Simulation summary

Compound	Space group	experiment	Method	Result
Sn3AgSbTe5	No. 160	-	r2SCAN+rVV10	theoretical smallest valence-to-conduction band separation at the same k-point 0.18 eV
FeKTe2	No. 12	-	r2SCAN meta-GGA	theoretical smallest valence-to-conduction band separation at the same k-point 0.88 eV
Ra2P2PoS5	No. 2	-	HSE06 hybrid DFT	theoretical smallest valence-to-conduction band separation at the same k-point 2.29 eV
RbScO2	P63/mmc	-	HSE06 hybrid DFT	theoretical smallest valence-to-conduction band separation at the same k-point 5.56 eV
PbHgF6	P312	-	HSE06 hybrid DFT	theoretical smallest valence-to-conduction band separation at the same k-point 3.42 eV
BeMn4Se5	I-4	-	HSE06 hybrid DFT	theoretical smallest valence-to-conduction band separation at the same k-point 3.14 eV
Cu3BrCl2	No. 36	-	HSE06 hybrid DFT	theoretical smallest valence-to-conduction band separation at the same k-point 2.42 eV
NbCs4SbCl12	No. 123	-	HSE06 hybrid DFT	theoretical smallest valence-to-conduction band separation at the same k-point 0.50 eV
Na2RbBO3	No. 59	-	HSE06 hybrid DFT	theoretical smallest valence-to-conduction band separation at the same k-point 3.36 eV
RbSiF5	Pc	-	PBE0	theoretical smallest valence-to-conduction band separation at the same k-point 10.26 eV; mass per unit volume 3.27 g/cm³; energy above the convex hull of competing phases 18 meV/atom
VKN2	No. 122	-	HSE06 hybrid DFT	theoretical smallest valence-to-conduction band separation at the same k-point 1.82 eV
Ga2SrTe4	No. 66	Ga2SrTe4 (I4/mcm): band gap 0.93 eV (powder, 295 K, diffuse reflectance)	r2SCAN meta-GGA	theoretical smallest valence-to-conduction band separation at the same k-point 0.89 eV